formula	symmetry	method	formation energy [eV/atom]	lab value
Y2FeAl3	R-3m	DFT (r2SCAN)	-0.43	-
Tl3Pb	P63/mmc	DFT (r2SCAN)	0.01	-
Co2ZnSi	No. 123	DFT (r2SCAN)	-0.27	-
La4ZrN5	I4	DFT (r2SCAN)	-1.60	-
MgTa4VO12	No. 1	r2SCAN+U	-3.07	-
PbPtSe	No. 29	vdW-DF3-opt2	-0.34	-
BiMnO3	No. 62	DFT (r2SCAN)	-1.66	-
LiInGe2O6	No. 15	DFT (r2SCAN)	-1.91	-
BaSi2O5	No. 15	r2SCAN0	-3.24	BaSi2O5 (Pnma): formation enthalpy = -2553 kJ/mol, or -3.307 eV/atom (298 K, calorimetry)
BaSm2CoO5	No. 44	r2SCAN+U	-3.08	-
DyScS3	No. 62	DFT (r2SCAN)	-2.30	-
Cd11In	I41/amd	DFT (r2SCAN)	0.04	-
Mn6AlSi	No. 12	DFT (r2SCAN)	-0.20	-
TaNb3V4O20	Pm	DFT (r2SCAN)	-2.75	-
Sc4Sb3S	No. 65	r2SCAN+rVV10	-1.33	-
Zr2SnC MAX phase	-	DFT (r2SCAN)	-0.88	-
Fe3AlSi2	No. 123	DFT (r2SCAN)	-0.27	-
SrNb8O14	No. 55	DFT (r2SCAN)	-2.77	-
AlSiAs	R3m	DFT (r2SCAN)	-0.34	-
CdZn2S3	Cmc21	DFT (r2SCAN)	-0.92	-
SrRu2O6	No. 162	DFT (r2SCAN)	-1.67	-
Suzuki-type Na6MgCl8	-	hybrid DFT (HSE06)	-1.97	-
HfNi5	No. 216	DFT (r2SCAN)	-0.32	-
Ce2Pt6Al	P-3m1	DFT (r2SCAN)	-1.11	-
ZrMoP	No. 189	DFT (r2SCAN)	-1.07	-
Mg2VN3	Cmc21	r2SCAN+rVV10	-1.20	-
Tl5Cu4S4	I4/m	DFT (r2SCAN)	-0.29	-
Cu8Ga	No. 139	DFT (r2SCAN)	-0.04	-
Ba2Cu2ZrSe5	No. 12	hybrid DFT (HSE06)	-1.51	-
PbPdF4	No. 140	PBE0	-1.95	-
Ti3In2N	P4132	DFT (r2SCAN)	-0.69	-
CuAlSeS	Cc	hybrid DFT (HSE06)	-0.89	-